Simulation summary

A 2D sheet of AlVTe4 was studied in DFT-PBE (remark: doubtful: it includes the strain energy of another functional's geometry), where its E_form equals -0.24 eV atom⁻¹.
Ba4Zr3SnO12 (P4/mmm) (-2% (001) biaxial strain) was studied in DFT-PBEsol, where its lattice constant a equals 4.090 Å, its c equals 16.80 Å, its density ρ equals 6.700 g/cm3, its average distance from each atom to its closest neighbor equals 2.223 Å, its shortest Ba–neighbor distance in the first coordination shell equals 2.892 Å and its longest Ba bond length in the first coordination shell equals 2.951 Å.
Within PET-OMat-S (machine-learned potential), Sc2InAl3N6 (Cm) is found to have a cell volume per atom of 10.3 Å^3/atom.
Li2Pb (Fd-3m) was studied in DFT (LDA), where its lowest Γ-point phonon frequency excluding acoustic modes (imaginary reported as negative) equals -78.86 cm-1.
ordered Zr0.25Ti0.75O2 (Cm) was studied in revPBE, where its hole effective mass mh* harmonically averaged over directions equals 3.422 m₀.
Within PBE0@PBE, ordered Ge0.5Si0.5O2 (Cc) (-1.6% (001) biaxial strain) is found to have a theoretical electronic band gap of 6.85 eV.
Mg14AgSb (P-6m2) was studied in DFT-PBEsol, where its E_form equals -0.05 eV atom⁻¹.
Within PBE0@PBE, CdZnNb2S7 (C2) (biaxially strained by +1.5% in the (001) plane, cell otherwise fixed) is found to have a theoretical electronic band gap of 2.32 eV.
Within DFT (r2SCAN), Al2AsN (Cm) is found to have a lattice constant a of 12.89 Å, a unit-cell edge length b of 3.559 Å, a c of 6.117 Å, a density ρ of 3.797 g/cm3, an average distance from each atom to its closest neighbor of 2.050 Å and a β (conventional cell) of 117.1 °.
Sc2SeTe2 (R3m) was studied in PBE+D3(BJ), where its bulk modulus B0 equals 36 GPa.
Within PBE+D3(BJ), NbSbBr (P3m1) is found to have a DOS near EF (about ±0.2 eV) of 0.664 states/eV per atom and a ⟨vF⟩ of 3.599 10⁵ m/s.
Within DFT-PBE, TaNbC (P-3m1) (-1.5% (11-20) biaxial strain) is found to have a mean biaxial stress (tension positive) of -7.515 GPa.
Within MACE-MPA-0 (machine-learned potential), Ga3AsSb2 (I-4m2) (+1.5% biaxial strain in the (001) plane) is found to have a cell volume per atom of 28.1 Å^3/atom.
Within WC, SrAu5 (P6/mmm) (uniaxial strain ∥ [0001]: -1.5%) is found to have a theoretical electronic band gap of 0.00 eV.
LiMnO2 (P2/c) (at 4 gigapascals) was studied in DFT-PBE, where its longest Li bond length in the first coordination shell equals 2.286 Å and its ΔV/V equals -3.949 %.
Within HSE06@PBE, gamma-In2S3 (P-3m1) (-2% (0001) biaxial strain) is found to have a theoretical smallest direct gap of 1.831 eV. In experiments on unstrained In2S3 (β, I41/amd), the smallest direct gap is 2.03 eV (300 K, optical).
InB4As5 (R3m) was studied in DFT-PBEsol, where its DOS near EF (about ±0.2 eV) equals 0.231 states/eV per atom.
face-centered cubic Mg was studied in RPBE, where its c44 equals 20.97 GPa, its Hill-averaged Poisson ratio equals 0.289, its longitudinal sound speed in the polycrystalline material equals 5.460 km s⁻¹, its shear sound speed (polycrystalline) equals 2.973 km s⁻¹ and its Debye temperature (elastic) equals 342.9 K. Experimentally, Mg (P63/mmc) has a Poisson's ratio of 0.291 (293 K, isotropic aggregate), a transverse speed of sound of 3.05 km/s (drawn, annealed) and a Debye temperature of 326 K (above 30 K). Experimentally, Mg (phase not stated) has a longitudinal speed of sound of 5.77 km/s (bulk (plate) velocity).
Au2SO4 (Fddd) was studied in PBE+D3(BJ) (remark: doubtful), where its ε(0) equals 5.7.
A 2D sheet of ordered Sn0.5Si0.5SSe (biaxial strain ε∥ = +3%) was studied in HSE06@PBE (remark: doubtful), where its electron affinity χ equals 5.82 eV.
Within PBE+D3(BJ), As2Se3 (C2/m) (uniaxial strain ∥ [001]: -1%) is found to have a CBM effective mass of 0.21 m₀. As measured, unstrained As2Se3 (phase not stated) has an electron mass of 0.36 m_e.
Within DFT (r2SCAN), erniggliite (Tl2As2SnS6) (-2.4% (0001) biaxial strain) is found to have a cell volume per atom of 25.3 Å^3/atom. When unstrained Tl2As2SnS6 (P-3) is measured, the volume is 25.17 Å³/atom (diffraction).
Tl3AsSe3 (R3m) was studied in PET-MAD-S 1.6 (machine-learned potential), where its cell volume per atom equals 30.5 Å^3/atom. Experiment gives it a volume of 28.50 Å³/atom (diffraction).
ScB5N6 (P-6m2) was studied in rVV10, where its density ρ equals 2.481 g/cm3, its average distance from each atom to its closest neighbor equals 1.596 Å, its lattice constant a equals 2.765 Å, its c equals 18.51 Å and its average Sc-site bond length (3 nearest neighbors) equals 1.596 Å.